{"compound": "EuAgSb", "space_group": "P6₃/mmc, no. 194", "method": "r²SCAN", "largest atomic moment [μB]": 6.92, "magnetisation [T]": 1.00, "size of the spin polarisation at Fermi level [%]": 99, "lead of parallel spins over the best other order [meV per magnetic atom]": 5}
{"compound": "Ni₂MnO₆", "space_group": "P-31m, no. 162", "method": "r2SCAN+rVV10", "remark": "the magnetic order is undecided", "largest atomic moment [μB]": 2.49, "magnetisation [T]": 0.39, "lead of parallel spins over the best other order [meV per magnetic atom]": 0.0}
{"compound": "LiEuHfF₇", "space_group": "Cmcm, no. 63", "method": "r²SCAN", "remark": "the magnetic order is undecided", "largest atomic moment [μB]": 6.85, "magnetisation [T]": 0.63, "lead of parallel spins over the best other order [meV per magnetic atom]": 0.0}
{"compound": "Lu₂MnPt₂", "space_group": "Immm, no. 71", "method": "GGA-PBEsol", "largest atomic moment [μB]": 3.36, "magnetisation [T]": 0.00, "size of the spin polarisation at Fermi level [%]": 0.0, "lead of parallel spins over the best other order [meV per magnetic atom]": -72}
{"compound": "MgNi2O4", "space_group": "I41/amd", "method": "r2SCAN+U", "largest atomic moment [μB]": 0.98, "magnetisation [T]": 0.33}
{"compound": "KMnCl₄", "space_group": "R-3, no. 148", "method": "r2SCAN+U", "largest atomic moment [μB]": 3.78, "magnetisation [T]": 0.28, "lead of parallel spins over the best other order [meV per magnetic atom]": 23}
{"compound": "LiEuN", "space_group": "P4₂/mmc, no. 131", "method": "r²SCAN", "largest atomic moment [μB]": 6.57, "magnetisation [T]": 1.65, "size of the spin polarisation at Fermi level [%]": 94, "lead of parallel spins over the best other order [meV per magnetic atom]": 25}
{"compound": "Mn₃Ge", "space_group": "Pm-3n, no. 223", "method": "r²SCAN", "remark": "the magnetic order is undecided", "largest atomic moment [μB]": 3.28, "magnetisation [T]": 0.00, "size of the spin polarisation at Fermi level [%]": 0.0, "lead of parallel spins over the best other order [meV per magnetic atom]": -87, "lab value": "Mn3Ge (D0_22, I4/mmm): saturation magnetisation 0.09 T (298 K); Mn3Ge (hexagonal, P63/mmc): ordered moment 2 μB (for Mn, neutron diffraction)"}
{"compound": "Mn2FeOF5", "space_group": "P-421m", "method": "r²SCAN", "largest atomic moment [μB]": 4.18, "magnetisation [T]": 0.00, "lead of parallel spins over the best other order [meV per magnetic atom]": -112}
{"compound": "double perovskite Ba₂CaOsO₆", "method": "r²SCAN", "remark": "the magnetic order is undecided", "largest atomic moment [μB]": 0.89, "magnetisation [T]": 0.16}
{"compound": "BaEu2NiO5", "space_group": "Immm", "method": "r2SCAN+U", "largest atomic moment [μB]": 5.98, "magnetisation [T]": 0.00, "lead of parallel spins over the best other order [meV per magnetic atom]": -63}
{"compound": "YFe₃Pt₂", "space_group": "P6/mmm, no. 191", "method": "GGA-PBE", "largest atomic moment [μB]": 2.65, "magnetisation [T]": 0.00, "size of the spin polarisation at Fermi level [%]": 0.0, "lead of parallel spins over the best other order [meV per magnetic atom]": -12.3}
{"compound": "LiMnN₂", "space_group": "I-42d, no. 122", "method": "r²SCAN", "largest atomic moment [μB]": 1.46, "magnetisation [T]": 0.00, "size of the spin polarisation at Fermi level [%]": 0.0, "lead of parallel spins over the best other order [meV per magnetic atom]": -10}
{"compound": "MnCr₂O₆", "space_group": "P4₂/mnm, no. 136", "method": "r²SCAN", "largest atomic moment [μB]": 2.56, "magnetisation [T]": 0.97, "size of the spin polarisation at Fermi level [%]": 100, "lead of parallel spins over the best other order [meV per magnetic atom]": 15}
{"compound": "L10 FePd", "space_group": "P4/mmm, no. 123", "method": "GGA-PBE", "largest atomic moment [μB]": 3.00, "magnetisation [T]": 1.39, "size of the spin polarisation at Fermi level [%]": 60, "lead of parallel spins over the best other order [meV per magnetic atom]": 71, "lab value": "ordered moment 3.01 μB (for Fe, extrapolated from room temperature to 0 K, by neutron diffraction); FePd (L1_0, P4/mmm): saturation magnetisation 1.382 T (298 K)"}
{"compound": "KMnF₄", "space_group": "Cmc2₁, no. 36", "method": "r2SCAN+U", "largest atomic moment [μB]": 3.23, "magnetisation [T]": 0.00, "lead of parallel spins over the best other order [meV per magnetic atom]": -10, "lab value": "KMnF4 (phase not stated): ordered moment 3.06 μB (for Mn, 1.6 K, neutron powder diffraction)"}